Simulation summary

AlB2N2P [P3m1, trigonal] by MACE-MPA-0 (machine-learned potential) → V/N 9 Å³ per atom
B1 TlCl, (110) biaxial strain, ε = +1% by AM05 → V/N 34 Å³ per atom; vs observed: unstrained TlCl (Pm-3m): volume 29.68 Å³/atom (diffraction)
gadolinium silver selenide GdAgSe2 [I4_1md, tetragonal], at a pressure of 6 GPa by PBEsol → V/N 22 Å³ per atom
Ba3GeO [Pnma] by PBEsol → V/N 30 Å³ per atom
ordered GaSe0.75S0.25 [P6_3mc, hexagonal], uniaxial [1-100] strain of +2.4% by r²SCAN+D3(BJ) → V/N 24 Å³ per atom
SrAuIn2Ge [I4mm] by PET-OMAD-S (machine-learned potential) → V/N 24 Å³ per atom
A15 Nb3Al [Pm-3n], at 1.5 GPa by HISS → V/N 17 Å³ per atom
ruthenium germanide RuGe [Pnma, orthorhombic] by CHGNet 0.3.0 (machine-learned potential) → V/N 15 Å³ per atom
TiBaAs2O8 [P-3, trigonal], (0001) biaxial strain, ε = +3% by MACE-MPA-0 (machine-learned potential) → V/N 16 Å³ per atom
ordered Ta0.25Nb0.75As0.25P0.75 [Cm, monoclinic] by r2SCAN → V/N 16 Å³ per atom
Ca-Pd-Cu compound Ca5PdCu4 [P4/mmm, tetragonal] by PBEsol → V/N 21 Å³ per atom
Ag3Zn2F7 [I4/mmm], at 16 GPa by CHGNet 0.3.0 (machine-learned potential) → V/N 12 Å³ per atom
Al2NiIr2MnZr2 [Fmm2, orthorhombic] by MACE-MPA-0 (machine-learned potential) → V/N 15 Å³ per atom
RaSr2PdO5 [Immm], +0.8% uniaxial strain along [010] by r2SCAN → V/N 16 Å³ per atom
hafnium titanium tin oxide HfTi5Sn2O [Cm, monoclinic] by SevenNet-0 (machine-learned potential) → V/N 17 Å³ per atom
ordered In0.5Al0.5P0.25As0.75 [P3m1, trigonal] by MACE-MPA-0 (machine-learned potential) → V/N 26 Å³ per atom